{"formula": "Ni5Pt2Fe2Mn", "sg": "No. 123", "xc": "PBEsol", "cell volume per atom [Å³ per atom]": 11.9}
{"formula": "MgTe", "sg": "No. 136", "observed": "MgTe (P63mc): volume 32.42 Å³/atom (diffraction)", "xc": "HSE06", "cell volume per atom [Å³ per atom]": 35.2}
{"formula": "Ru2MoZr3Si3", "sg": "No. 38", "case": "-1% uniaxial strain along [001]", "xc": "r2SCAN", "cell volume per atom [Å³ per atom]": 16.0}
{"formula": "Be2Hg5Te7", "sg": "No. 166", "xc": "PBEsol", "cell volume per atom [Å³ per atom]": 24.8}
{"formula": "RePd12", "sg": "Im-3", "xc": "r2SCAN", "cell volume per atom [Å³ per atom]": 15.4}
{"formula": "Cd5Mg2Te7", "sg": "No. 160", "xc": "r2SCAN", "cell volume per atom [Å³ per atom]": 34.8}
{"formula": "MnNiCa3O6", "sg": "No. 167", "case": "-3.6% biaxial strain in the (11-20) plane", "xc": "PBEsol", "remark": "not the ground state", "cell volume per atom [Å³ per atom]": 10.7}
{"formula": "Sn2Ni2Pd7Sb", "sg": "No. 164", "xc": "PET-MAD-S 1.6 (machine-learned potential)", "cell volume per atom [Å³ per atom]": 15.5}
{"formula": "NaMgBiI6", "sg": "P312", "xc": "SevenNet-l3i5+D3(BJ) (machine-learned potential)", "cell volume per atom [Å³ per atom]": 38.0}
{"formula": "MoHf2", "sg": "No. 12", "xc": "SevenNet-l3i5 (machine-learned potential)", "remark": "doubtful: it relaxed to a cell whose proportions differ from the given one's by over 8%", "cell volume per atom [Å³ per atom]": 20.0}
{"formula": "GaNi5Se2", "sg": "No. 139", "case": "-1% biaxial strain in the (001) plane", "xc": "r2SCAN+rVV10", "cell volume per atom [Å³ per atom]": 14.3}
{"formula": "HfRh4In2Si", "sg": "P4/mmm", "case": "+1% biaxial strain in the (001) plane", "xc": "PET-OMat-S (machine-learned potential)", "cell volume per atom [Å³ per atom]": 16.1}
{"formula": "Hf4Se3S", "sg": "C2", "xc": "HSE06", "cell volume per atom [Å³ per atom]": 18.7}
{"formula": "In3Se2S", "sg": "No. 156", "case": "at 3 GPa", "xc": "rev-vdW-DF2", "cell volume per atom [Å³ per atom]": 26.4}
{"formula": "AuS", "sg": "No. 194", "xc": "r2SCAN+D3(BJ)", "cell volume per atom [Å³ per atom]": 18.5}
{"formula": "cubic perovskite BiBaO3", "case": "at 3 GPa", "observed": "BiBaO3 (C2/m) at ambient pressure: volume 16.42 Å³/atom (diffraction)", "xc": "PBEsol", "cell volume per atom [Å³ per atom]": 16.2}